Simulation summary

r2SCAN meta-GGA predicts that Ag substituting for Mg in MgBeSn2As4 (#82) (1-in-4 replacement) has a unit cell dimension a of 5.780 Å, a c of 11.84 Å, an average bond length at the dopant site (4 nearest neighbors) of 2.560 Å and a change in cell volume per atom of -0.453 %. r2SCAN meta-GGA predicts that PdIn3 (#63) has a unit cell dimension a of 4.098 Å, a b-axis length of 9.811 Å, a c of 8.659 Å, a crystallographic density D_x of 8.603 g cm⁻³, an average nearest-neighbour interatomic distance of 2.804 Å and an average distance between In and its 3 nearest neighbours of 2.856 Å. HSE06 hybrid DFT predicts that MgP4 (magnesium tetraphosphide) (#14) has a unit cell dimension a of 5.168 Å, a b-axis length of 5.088 Å and a c of 7.539 Å. As measured, it has a = 5.144, b = 5.085, c = 7.526 Å (on the paper's own axes). DFT (PBEsol) predicts that Re substituting for Mo in NbMo2Pt (#131) (1-in-16 replacement) has a unit cell dimension a of 5.003 Å, a c of 5.025 Å, an average bond length at the dopant site (14 nearest neighbors) of 2.902 Å and a change in cell volume per atom of -0.177 %. r2SCAN+rVV10 predicts that MnPdTe2 (#160) has a unit cell dimension a of 4.121 Å, a c of 20.89 Å, a crystallographic density D_x of 6.754 g cm⁻³, an average nearest-neighbour interatomic distance of 2.672 Å and a mean interlayer d-spacing of 6.964 Å. r2SCAN meta-GGA gives Zr4N3 (#139) a unit cell dimension a of 4.579 Å, a c of 9.250 Å, a crystallographic density D_x of 6.968 g cm⁻³, an average nearest-neighbour interatomic distance of 2.249 Å and a smallest interatomic separation of 2.194 Å. r2SCAN meta-GGA predicts that Pt3Ni (#47) has a unit cell dimension a of 2.743 Å, a b-axis length of 3.804 Å, a c of 5.500 Å, a crystallographic density D_x of 18.64 g cm⁻³, an average nearest-neighbour interatomic distance of 2.674 Å and a smallest interatomic separation of 2.632 Å. r2SCAN meta-GGA predicts that Fe substituting for Ru in Ta3Ru (#223) (1-in-8 replacement) has a unit cell dimension a of 5.124 Å, an average bond length at the dopant site (12 nearest neighbors) of 2.842 Å and a change in cell volume per atom of -0.593 %. DFT (PBEsol) predicts that Al substituting for Ni in PdNiZn5 (#123) (1-in-4 replacement) has a unit cell dimension a of 4.109 Å, a c of 5.923 Å, an average bond length at the dopant site (8 nearest neighbors) of 2.513 Å and a change in cell volume per atom of 2.219 %. r2SCAN meta-GGA predicts that I substituting for Se in La3BiSe2 (#164) (1-in-8 replacement) has a unit cell dimension a of 4.499 Å, a c of 10.84 Å, an average bond length at the dopant site (6 nearest neighbors) of 3.306 Å and a change in cell volume per atom of 1.672 %. r2SCAN meta-GGA predicts that Fe substituting for Nb in Nb (Im-3m) (1 in 32) has a unit cell dimension a of 3.289 Å, an average bond length at the dopant site (8 nearest neighbors) of 2.752 Å and a change in cell volume per atom of -1.408 %. r2SCAN meta-GGA predicts that Mo substituting for Ta in TaCoSi (#216) (1-in-8 replacement) has a unit cell dimension a of 5.581 Å, an average bond length at the dopant site (4 nearest neighbors) of 2.378 Å and a change in cell volume per atom of -0.574 %. r2SCAN meta-GGA gives Sn substituting for Bi in Zr6FeBi2 (#157) (1-in-6 replacement) (remark: doubtful: a reported test of magnetic order or of stability may not show what is said of it) a unit cell dimension a of 7.881 Å, a c of 3.693 Å, an average bond length at the dopant site (9 nearest neighbors) of 3.048 Å and a change in cell volume per atom of -0.031 %. r2SCAN meta-GGA predicts that Cd substituting for In (next to 4 As) in In5NAs4 (I-4) (1 in 20) has a unit cell dimension a of 9.260 Å, a c of 5.897 Å, an average bond length at the dopant site (4 nearest neighbors) of 2.623 Å and a change in cell volume per atom of -0.073 %. r2SCAN meta-GGA gives Ga substituting for Pt in PtPd3Al3Si (#146) (1-in-4 replacement) a unit cell dimension a of 6.948 Å, a c of 8.260 Å, an average bond length at the dopant site (13 nearest neighbors) of 2.803 Å and a change in cell volume per atom of 0.839 %. DFT (PBEsol) gives a film with its surfaces parallel to the (10-10) planes of Ti2Sn (thickness: approx. 8 Å) a unit cell dimension a of 4.692 Å, a b-axis length of 5.564 Å, an average nearest-neighbour interatomic distance of 2.699 Å and a distance between the outermost atomic planes of 7.119 Å.